Simulation summary

Within PBE+D3(BJ), HfO2 (space group P-3m1) (sheared by +3.6% between the [11-20] and [0001] axes) (remark: without LO-TO splitting) is found to have an ω_max(Γ) of 556 1/cm. Measurements on unstrained HfO2 (P21/c) find a highest zone-centre phonon of 773 cm⁻¹ (Raman scattering).

beta-quartz-type BeF2 was studied in PBEsol, where its a-axis length equals 4.884 Å, its cell parameter along the c axis equals 5.351 Å, its mass per unit volume equals 2.118 g/cm3 and its average nearest-neighbor distance equals 1.551 Å. In experiments on BeF2 (P6222), a = 4.9, c = 5.38 Å (diffraction). In experiments on BeF2 (amorphous), the density is 1.986 g/cm³ (298 K).

Within PBEsol0, GaN is found to have a calculated lowest direct band-gap energy E_dir of 3.437 eV. When GaN (P63mc) is measured, the band gap is 3.45 eV (hexagonal).

Within PBE+D3(BJ), ordered MoS1.5Se0.5 (space group P3m1) ([1-100] axis strained uniaxially by +2.4%) is found to have an average lateral strain of -0.424 %.

HfWTa2Si4 (space group Pm) was studied in PBEsol, where its density of states within about 0.2 eV of the Fermi energy equals 0.481 states/eV per atom.

Within r2SCAN+rVV10, CdCo2O4 (space group Pmmn) is found to have an E_form of -1.36 eV per atom.

Ti2N2ClBr (space group Pmm2) was studied in LDA, where its E_form equals -1.89 eV per atom.

Within PBEsol, Hf3Si3N8 (space group C2) is found to have a volume per atom of 11.5 Å³ per atom.

Within revPBE+D3(BJ), a sheet of In3GaSe3S (-1.2% biaxial strain in its plane) is found to have a conduction band minimum below the vacuum level of 3.91 eV.

KI (space group P6_3/mmc) (2 GPa) was studied in PBE, where its a-axis length equals 4.723 Å, its cell parameter along the c axis equals 8.397 Å, its mass per unit volume equals 3.398 g/cm3, its average nearest-neighbor distance equals 3.441 Å, its shortest I nearest-neighbour distance equals 3.441 Å and its longest I–neighbour distance in the first coordination sphere equals 3.441 Å. As measured, KI (cubic, Fm-3m) at ambient pressure has a density of 3.13 g/cm³ (specific gravity).

Within PBE, Y2ScAlN4 (space group R3m) (remark: doubtful: the gap is so narrow that the bands may be inverted) is found to have an average electron effective mass of 0.23 m0.

Within BLYP, CdHg3Zn2O6 (space group P3m1) (3 GPa) is found to have a volume per atom of 16.2 Å³ per atom.

W2MoO9 (space group Cmmm) was studied in PET-OMAD-S (machine-learned potential) (remark: without LO-TO splitting), where its ω_max(Γ) equals 947 1/cm.

Within PBEsol, Ti2N2O (space group Cmc21) (+1.5% biaxial strain in the (010) plane) is found to have an a-axis length of 10.18 Å, a length of lattice vector b of 5.833 Å, a cell parameter along the c axis of 5.508 Å, a mass per unit volume of 2.839 g/cm3, an average nearest-neighbor distance of 1.847 Å and a shortest O nearest-neighbour distance of 1.821 Å.

GaAl2B3As6 (space group P3m1) was studied in MACE-MPA-0 (machine-learned potential), where its lowest zone-center optical phonon frequency (negative if imaginary) equals 41.46 1/cm.

In3GaTe2Se2 (space group F222) (1.5 GPa) was studied in PBEsol, where its volume per atom equals 26.1 Å³ per atom.

Within PBEsol, α′-Ag3In (space group Pm-3m) (biaxial ε_∥ = +0.5%, (110) plane) is found to have a lowest zone-center optical phonon frequency (negative if imaginary) of 95.19 1/cm.

Within PBE+D3(BJ), ordered W0.5Mo0.5S2 (space group Pm) (biaxial ε_∥ = -1%, (001) plane) (remark: without LO-TO splitting) is found to have an ω_max(Γ) of 456 1/cm.

Within r2SCAN+rVV10, La2CrFeO6 (space group R-3) (remark: doubtful: it includes the strain energy of another functional's geometry) is found to have an E_form of -2.78 eV per atom.

Within PET-OMAD-S (machine-learned potential), ZnSnO3 (space group R3c) is found to have a volume per atom of 11.3 Å³ per atom.

Within PBE, PbSrSn2O6 (space group I-42m) is found to have an average electron effective mass of 0.43 m0.

Ag2Sn3 (space group P-3m1) ([11-20] axis strained uniaxially by -3%) was studied in PBE, where its density of states within about 0.2 eV of the Fermi energy equals 0.443 states/eV per atom and its uniaxial stress (+ tensile, − compressive) equals -0.594 GPa.

Within LAK, FeO (space group Fm-3m) is found to have a volume per atom of 10.0 Å³ per atom. Experimentally, it has a volume of 10.12 Å³/atom (298 K, diffraction).

Within mBJ, CaZn3Te4 (space group Amm2) is found to have an average electron effective mass of 0.22 m0.

Within r2SCAN+D3(BJ), BaTl2 (space group P6_3/mmc) (remark: doubtful) is found to have a density of states within about 0.2 eV of the Fermi energy of 0.145 states/eV per atom.

Within PBEsol, TlScS2 (space group P6_3/mmc) is found to have a mass per unit volume of 5.870 g/cm3, an average nearest-neighbor distance of 2.714 Å, an a-axis length of 3.728 Å, a cell parameter along the c axis of 14.73 Å and an average Sc-site bond length (6 nearest neighbors) of 2.576 Å. When it is measured, a = 3.761, c = 14.942 Å (powder).

Within PBE, a sheet of NbWS2Se2 (-0.75% biaxial strain in its plane) is found to have an average nearest-neighbor distance of 2.487 Å, a thickness t measured between outermost atomic centres of 3.546 Å, a shortest S nearest-neighbour distance of 2.399 Å and a longest S–neighbour distance in the first coordination sphere of 2.523 Å.

Within MACE-MPA-0 (machine-learned potential), FeCoB2 (space group Pmn2_1) is found to have a volume per atom of 7.7 Å³ per atom.

Na3TaS4 (space group I-43m) was studied in r2SCAN, where its average electron effective mass equals 1.26 m0.

Within PBE+D3(BJ), NaSH (space group P21/m) is found to have a calculated lowest direct band-gap energy E_dir of 3.349 eV.

Within PET-OMat-S (machine-learned potential), PtPdNiSi (space group Pmc2_1) is found to have a lowest zone-center optical phonon frequency (negative if imaginary) of 49.48 1/cm.

PtWO4 (space group P2/c) was studied in PET-OMat-S (machine-learned potential), where its volume per atom equals 12.4 Å³ per atom.